Calculated properties

tin titanium oxide (Sn2TiO4) (space group #135), silicon-on-titanium substitution, 1-in-4 replacement
functional: DD-r2SCANH
theoretical maximum bandgap in the neighbourhood of the Fermi energy: 2.149 eV
theoretical electronic gap between occupied and empty levels: 2.149 eV
experiment: undoped Sn2TiO4 (P42/mbc): band gap 1.5 eV (powder, surface photovoltage spectroscopy)

scandium indium oxide (ScInO3) (space group #146)
functional: HISS
theoretical maximum bandgap in the neighbourhood of the Fermi energy: 5.690 eV
theoretical electronic gap between occupied and empty levels: 5.690 eV

Al7 Ge1 In4 P12 (space group #1), dopant pair: middle
functional: DFT (PBEsol)
theoretical maximum bandgap in the neighbourhood of the Fermi energy: 0.895 eV
theoretical electronic gap between occupied and empty levels: 0.184 eV

strontium calcium lead telluride (SrCaPb2Te4) (space group #10), neutral lead self-interstitial, cell size N_atoms = 32
functional: HISS+SOC
theoretical maximum bandgap in the neighbourhood of the Fermi energy: 0.708 eV
theoretical electronic gap between occupied and empty levels: 0.708 eV

Cu2 S2 Si1 Te2 Zn1 (space group #5), selenium-on-sulfur substitution, 1-in-8 replacement
functional: hybrid DFT (HSE06)
theoretical maximum bandgap in the neighbourhood of the Fermi energy: 1.711 eV
theoretical electronic gap between occupied and empty levels: 1.711 eV

potassium lead oxide (K2Pb2O3) (space group #199)
functional: v2-sregTM
theoretical maximum bandgap in the neighbourhood of the Fermi energy: 1.699 eV
theoretical electronic gap between occupied and empty levels: 1.699 eV

Al8 As3 P5 (space group #8), silicon-on-arsenic substitution (site 2 of 2), with 16.7% silicon
functional: DFT (PBEsol)
theoretical maximum bandgap in the neighbourhood of the Fermi energy: 1.277 eV
theoretical electronic gap between occupied and empty levels: 0.000 eV

hafnium platinum nickel silicide (Hf2PtNiSi2) (space group #160)
functional: DFT (LDA)
theoretical maximum bandgap in the neighbourhood of the Fermi energy: 0.829 eV
theoretical electronic gap between occupied and empty levels: 0.829 eV

S1 Te3 Zn4 (space group #160), neutral zinc vacancy defect (site 4 of 4), cell size N_atoms = 32
functional: rev-vdW-DF2
theoretical maximum bandgap in the neighbourhood of the Fermi energy: 0.484 eV
theoretical electronic gap between occupied and empty levels: 0.000 eV

copper molybdenum chloride (Cu2MoCl6), sheet
functional: DFT (PBEsol)
theoretical maximum bandgap in the neighbourhood of the Fermi energy: 0.582 eV
theoretical electronic gap between occupied and empty levels: 0.000 eV

magnesium cadmium mercury sulfide (MgCdHg6S8) (space group #111)
functional: DD-RSH-CAM
theoretical maximum bandgap in the neighbourhood of the Fermi energy: 1.236 eV
theoretical electronic gap between occupied and empty levels: 1.236 eV

La2FeAlO6 (space group C2/m)
functional: hybrid DFT (HSE06)
remark: not the ground state
theoretical maximum bandgap in the neighbourhood of the Fermi energy: 3.613 eV
theoretical electronic gap between occupied and empty levels: 3.613 eV
maximum site-projected spin moment: 4.158 μB